First-principles data

cubic K₃RbNa₄Se₄ [P4̄3m, cubic] by PBE0 => calculated smallest direct gap 3.674 eV
w-BN, +2% biaxial strain in the (10-10) plane, other dimensions held by HSE06 => calculated smallest direct gap 9.622 eV [lab value: BN (hexagonal layered, P63/mmc): smallest direct gap = 6.36 eV (film, 300 K, photocurrent excitation spectroscopy)]